PBE run on B1 CeS finished: elastic modulus C33 = 220 GPa, elastic modulus C44 = 29.9 GPa, elastic modulus C66 = 29.9 GPa
PBEsol run on EuSe₂ (space group I4/mcm) finished: V/N = 24.4 Å^3/atom
vdW-DF-cx run on ferroelectric TaLiO₃ finished: V/N = 10.6 Å^3/atom [measured: volume = 10.57 Å³/atom (293 K, diffraction)]
r2SCANh run on KBO₂ (space group R3̄c) finished: lattice constant a = 12.733 Å, lattice constant c = 7.239 Å [measured: a = 12.76, c = 7.34 Å (diffraction)]
PBEsol run on CaFe4Sb12 (space group Im-3) finished: net spin moment = 0.12 μ_B/atom
HSEsol run on zinc-blende MnS finished: spin magnetic moment of Mn = 4.24 Bohr magnetons [measured: ordered moment = 5 μB (β, for Mn, 4.7 K)]
revPBE run on filled skutterudite Fe₄LaSb₁₂ finished: speed of sound for longitudinal waves = 4.51 km/s, shear wave velocity = 2.68 km/s, Debye temperature = 308 K [measured: longitudinal speed of sound = 4.6 km/s (skutterudite, 298 K, 99% dense), transverse speed of sound = 2.71 km/s (skutterudite, 298 K, 99% dense), Debye temperature = 331 K (filled skutterudite, 298 K, diffraction, framework atoms (Fe, Sb) only, Debye model applied to room-temperature Uiso, atomic displacement parameters)]
rev-vdW-DF2 run on CdCs₂Ge₃S₈ (space group P2₁2₁2₁) finished: heat of formation = -0.74 eV per atom
r2SCAN run on B1 CaS finished: V/N = 23.1 Å^3/atom [measured: volume = 23.03 Å³/atom (diffraction)]
G0W0 from r2SCAN run on NbCuK₂S₄ (space group Fddd), lattice parameters and atomic positions from r2SCAN+rVV10 finished: theoretical minimum direct band gap = 3.47 eV
HSE06 with spin-orbit coupling run on Zn₂CaP₂ (space group P3̄m1), at the r2SCAN geometry finished: theoretical bandgap = 1.50 eV
HSE06+D3 run on Cu₃Ba₄Ge₂₀ (space group Pm3̄n) finished: heat of formation = -0.33 eV per atom
HSEsol run on MnP-type NiSi (space group Pnma) finished: heat of formation = -0.60 eV per atom [measured: formation enthalpy = -85.772 kJ/mol]
HSE06 run on zinc-blende BeSe finished: theoretical bandgap = 3.48 eV [measured: band gap = 4.0 eV]
BEEF-vdW run on monoclinic WO₂ finished: heat of formation = -1.87 eV per atom [measured: formation enthalpy = -563 kJ/mol (298 K)]
AM05 run on Cs₃As (space group P6₃cm) finished: heat of formation = -0.23 eV per atom
revTPSS run on MnCsBr₃ (space group P6₃/mmc) finished: theoretical minimum direct band gap = 2.54 eV
LC-ωPBE run on NaCl-type LuN, at the r2SCAN geometry finished: theoretical minimum direct band gap = 6.23 eV [measured: smallest direct gap = 1.6 eV (optical interband edge)]
r2SCAN0 run on Nb₅Ge₃ (space group I4/mcm) finished: net spin moment = 0.06 μ_B/atom
B3LYP run on eulytite (Bi₄Si₃O₁₂) finished: V/N = 15.2 Å^3/atom [measured: volume = 14.28 Å³/atom (diffraction)]
r2SCAN+D3 run on α-Zr (space group P63/mmc) finished: speed of sound for longitudinal waves = 4.82 km/s, shear wave velocity = 2.51 km/s, Debye temperature = 293 K [measured: longitudinal speed of sound = 4650 m/s (hexagonal, 298 K), transverse speed of sound = 2250 m/s (hexagonal, 298 K), Debye temperature = 291 K (low-temperature value)]
r2SCAN run on MnGeP₂ chalcopyrite finished: lattice constant a = 5.582 Å, lattice constant c = 10.603 Å
r2SCAN+D4 run on δ-CsPbI3 (space group Pnma) finished: heat of formation = -1.20 eV per atom [measured: formation enthalpy = -538.9 kJ/mol (solution calorimetry in DMSO)]
r2SCAN run on SrN₆ (space group Fddd), lattice parameters and atomic positions from r2SCAN+rVV10 (remark: of the electrons alone, at long wavelengths) finished: n = 1.70, optical anisotropy Δn = 0.365